Simulation summary

formula & space group & system & measured & method & remark & result \\
\hline
Cd$_3$STe$_2$ & Imm2, no. 44 & -2% (001) biaxial strain & - & DFT (r2SCAN) & doubtful & directionally averaged hole effective mass (harmonic mean) 0.229 m_e \\
In3VO7 & R3m & - & - & HSE06+BSE & - & lowest direct exciton binding energy 1.393 eV; lowest bright exciton energy 3.461 eV; RI at 589 nm (incl. excitons) 2.041 \\
C10H9N3 & P-1 & at 1 GPa & C10H9N3 (P-1): a = 8.008, b = 8.161, c = 8.197 Å (single crystal, 200 K, single-crystal X-ray diffraction, on the paper's own axes) & HSE06+D3 & - & a 7.474 angstrom; cell length b 7.820 angstrom; length of lattice vector c 8.193 angstrom; mass density 1.392 g/cm³; mean distance to the closest neighbouring atom 1.149 angstrom; shortest center-to-vertex distance in the N coordination polyhedron 1.157 angstrom \\
Al$_4$Ni$_2$CuMn & P4/mmm, no. 123 & - & - & PBEsol+SOC & - & near-Fermi-level density of states (DOS, window half-width ≈ 0.2 eV) 0.412 states/eV per atom; largest atomic spin magnetic moment 2.303 μ_B; maximum magnitude of the site-projected orbital moment 0.011 μ_B \\
KRbCs$_4$As$_2$ & P$\bar{6}$2m, no. 189 & - & - & BEEF-vdW & doubtful: the gap is so narrow that the bands may be crossed or inverted & calculated E$_{gap}$ 0.02 eV \\
CaGdSeS & P4mm & - & - & SevenNet-0 (machine-learned potential) & not the ground state & minimum optical phonon frequency ω$_{min}$ at the Γ point (imaginary modes negative) 36.12 1/cm \\
CuAu$_2$Co$_2$Sb & P$\bar{6}$m2, no. 187 & - & - & rMGGAC & doubtful: the run may have ended in a false, metastable or unconverged electronic or spin state & near-Fermi-level density of states (DOS, window half-width ≈ 0.2 eV) 0.650 states/eV per atom; spin polarisation near the Fermi level -30.54 %; largest atomic spin magnetic moment 1.981 μ_B \\
In2AlGaSe6 & P1 & - & - & GLLB-SC & - & calculated E$_{gap}$ 2.27 eV \\
VMo8 & I4/mmm & - & - & PET-OMAD-S (machine-learned potential) & - & bulk modulus 251 GPa \\
Al$_4$CoMgO$_8$ & F$\bar{4}$3m, no. 216 & - & - & DFT (PBEsol) & - & bulk modulus 197 GPa \\
SnCuCl$_3$ & Pm, no. 6 & - & - & DFT (LDA) & - & heat of formation -0.90 eV/atom \\
Sc3Au2Zn4 & C2/m & - & - & DFT (r2SCAN) & - & V/N 17.6 A^3/atom \\